Calculated properties

r2SCAN+D4 predicts that D022 NbAl3 (space group I4/mmm) has a cell volume per atom of 15.6 A^3/atom. vdW-DF-cx gives cubic Laves phase YIr2 a formation energy per atom of -0.81 eV per atom. As measured, it has a formation enthalpy of -178.2 kJ/mol, or -0.6156 eV/atom (powder, direct synthesis calorimetry at 1473 K). B3LYP predicts that K2Si4O9 (space group P63/m) has an a-axis length of 6.690 Å and a cell length c of 9.578 Å. Experiment gives it a = 6.612, c = 9.51 Å (diffraction). r2SCAN+D4 predicts that GaAs (remark: without LO-TO splitting) has a highest-frequency Γ mode without LO–TO splitting of 269 cm⁻¹. Experiment gives it a highest zone-centre phonon of 269 cm⁻¹ (far-infrared ellipsometry). revTPSS gives calcite (CaCO3) a bulk modulus of 75 GPa. Experimentally, CaCO3 (R-3c) has a bulk modulus of 76.8 GPa (calcite, isotropic polycrystal average). vdW-DF3-opt2 predicts that TlCl (space group No. 221) has a shear modulus (isotropic average) of 12.0 GPa, a polycrystalline Young's modulus E of 31.6 GPa, an isotropic Poisson's ratio of 0.317, an elastic stiffness c11 of 47.2 GPa, an elastic stiffness c12 of 19.6 GPa and an elastic stiffness c13 of 19.6 GPa. Experimentally, it has a shear modulus of 9 GPa, a Young's modulus of 25 GPa, a Poisson's ratio of 0.33, a C11 of 40.15 GPa (cubic, single crystal, 298 K) and a C12 of 15.5 GPa (cubic, single crystal, 298 K). HSEsol gives GdVO4 (space group I41/amd) a calculated Eg of 4.62 eV. revPBE gives chalcopyrite ZnGeP2 a frequency of the highest optical mode at Γ with LO–TO splitting of 374 cm⁻¹. BEEF-vdW, with its ensemble's spread predicts that FeB-type YPt has a formation energy per atom of -1.27 eV per atom. In experiments on it, the formation enthalpy is -208 kJ/mol (powder, direct synthesis calorimetry at 1473 K). r2SCAN0 predicts that LaOBr (space group P4/nmm) (on the r2SCAN structure) has a calculated minimum direct band gap of 6.37 eV. Experimentally, it has a band gap of 5.35 eV (powder, diffuse reflectance). revTPSS predicts that Fe2BP3O12 (space group No. 176) (remark: in its own antiferromagnetic order) has a magnetic moment of 0.00 Bohr magnetons per atom. MS2 gives NaCl-type RbI a bulk modulus of 11 GPa. Experimentally, it has a bulk modulus of 11.08 GPa (NaCl structure, 298 K, from single-crystal elastic constants).